| compound | symmetry | system | method | remark | result | observed |
|---|---|---|---|---|---|---|
| Sc6CrIr5 | #71 | - | DFT (PBEsol) | - | net magnetization 0.25 μ_B/atom | - |
| Ba2PdNiSb2 | #187 | +2.4% (0001) biaxial strain | MACE-MPA-0 (machine-learned potential) | - | strain energy per atom 12.68 meV atom⁻¹; average in-plane stress (tensile positive) 2.749 GPa | - |
| TaMo6 | #166 | - | r2SCAN+SOC | doubtful: it includes the strain energy of another functional's geometry | formation energy -0.08 eV/atom | - |
| Hf2CoPd9 | #123 | - | PET-OMat-S (machine-learned potential) | without LO-TO splitting | ω_max(Γ) 199 cm^-1 | - |
| δ-WC | - | -3% uniaxial strain parallel to [11-20] | LAK | - | DOS within ~0.2 eV of EF 0.111 states/eV per atom | - |
| NbInF3 | Pm-3m | - | vdW-DF-cx | - | DOS within ~0.2 eV of EF 1.296 states/eV per atom | - |
| Zr4RhCu | #65 | - | DFT (r2SCAN) | - | atomic volume 19.3 A^3/atom | - |
| ZrMo2SiC4 | #156 | +1% (11-20) biaxial strain | DFT (r2SCAN) | - | atomic volume 13.1 A^3/atom | - |
| TiPtSe4 | #10 | - | rev-vdW-DF2 | - | atomic volume 21.7 A^3/atom | - |
| Na3Tl3Ga2N6 | #174 | - | DFT (PBEsol) | - | calculated bandgap energy 0.00 eV | - |
| austenite (Fe) | - | -1% uniaxial strain parallel to [110] | DFT (PBEsol) | - | DOS within ~0.2 eV of EF 1.605 states/eV per atom; average electron speed at the Fermi level 3.788 10⁵ m/s; spin polarization near the Fermi level -7.86 %; largest local magnetic moment (spin contribution) 0.374 μ_B; strain energy per atom 1.723 meV atom⁻¹; axial stress under uniaxial loading (tensile positive) -5.312 GPa | unstrained Fe (γ (fcc), Fm-3m): ordered moment 0.7 μB (for Fe, approximate, metastable γ-Fe at low temperature) |
| Ta3Ni4 | #139 | - | DFT (PBEsol) | - | DOS within ~0.2 eV of EF 0.513 states/eV per atom; G_Hill 86.61 GPa; E_Hill 231.2 GPa; C11 297.4 GPa; C12 218.2 GPa; C13 173.7 GPa | - |
| CaZnAs | #12 | - | DFT (PBEsol) | - | electron effective mass m* 0.37 m_0 | - |
| CH6N3O4Re | #2 | - | r2SCAN+D3(BJ) | - | lattice constant a 4.874 Å; b-axis length 7.637 Å; c-axis lattice parameter 8.404 Å; mass density 3.467 g/cm^3; avg. NN distance rNN 1.275 Å; longest O–neighbour distance in the first coordination sphere 2.144 Å | a = 4.966, b = 7.719, c = 8.442 Å (single crystal, 100 K, single-crystal diffraction, on the paper's own axes) |
| Cs2NaMnH6 | #164 | +3% (0001) biaxial strain | v2-sregTM | - | net magnetization 0.20 μ_B/atom | - |
| ZrTiCo2 | #225 | under biaxial strain of -2.4% in the (111) plane, other dimensions fixed | DFT-LDA | - | net magnetization 0.00 μ_B/atom | - |
| SrCa3Ir2Ag2N2 | #53 | - | DFT-LDA | doubtful: it includes the strain energy of another functional's geometry | E − E(Fmmm ordering) -4.581 meV atom⁻¹ | - |
| Ta3Mo2CN4 | #156 | - | hybrid DFT (HSE06) | without LO-TO splitting | ω_max(Γ) 734 cm^-1 | - |
| BiO2 | C2/c | - | SCAN+rVV10 | - | calculated direct band gap 1.577 eV | optical gap 2.0 eV (monoclinic, powder, UV-Vis diffuse reflectance) |
| CaSn2 | #166 | - | hybrid DFT (HSE06) | doubtful: it includes the strain energy of another functional's geometry | formation energy -0.49 eV/atom | - |
| Ta6S | #2 | - | hybrid DFT (HSE06) | - | atomic volume 17.5 A^3/atom | volume 17.26 Å³/atom (diffraction) |
| CeLaCd3Pb3 | #115 | under biaxial strain of +2.4% in the (100) plane, other dimensions fixed | DFT (r2SCAN) | - | DOS within ~0.2 eV of EF 1.146 states/eV per atom; strain energy per atom 10.87 meV atom⁻¹; average in-plane stress (tensile positive) 2.635 GPa | - |
| BaSrLuFeO6 | #216 | - | hybrid DFT (HSE06) | - | largest local magnetic moment (spin contribution) 2.832 μ_B | - |
| Rb2SrCaAsP | #6 | +1.5% uniaxial strain parallel to [100] | DFT (PBEsol) | - | calculated direct band gap 1.241 eV | - |
| CdI2-type HfS2 | - | -2% uniaxial strain parallel to [0001] | r2SCAN+D3(BJ) | - | hole effective mass mh* harmonically averaged over directions 0.737 m_0; strain energy per atom 1.317 meV atom⁻¹; axial stress under uniaxial loading (tensile positive) -0.872 GPa | - |
| CaPdO3 | #186 | - | DFT (PBEsol) | - | hole effective mass mh* harmonically averaged over directions 1.998 m_0 | - |
| BaScRhO6 | #163 | - | hybrid DFT (HSE06) | - | largest local magnetic moment (spin contribution) 1.159 μ_B | - |
| Ti2Co3Al | R-3m | - | DFT (r2SCAN) | - | lowest zone-centre optic mode frequency (negative when imaginary) 63.57 cm^-1 | - |
| Rb2Sn2AsBi | P3m1 | - | DFT (PBEsol) | - | atomic volume 36.3 A^3/atom | - |
| GeAs4S7 | #164 | - | hybrid DFT (HSE06) | doubtful: it includes the strain energy of another functional's geometry | formation energy 0.01 eV/atom | - |
| AlInB8P6Sb4 | #6 | -2% uniaxial strain parallel to [010] | hybrid DFT (HSE06) | - | calculated bandgap energy 0.49 eV | - |
| Fe2CoPt8 | #12 | - | DFT (PBEsol) | - | mean distance d_avg of the 12 nearest atoms from the Pt site 2.728 Å | - |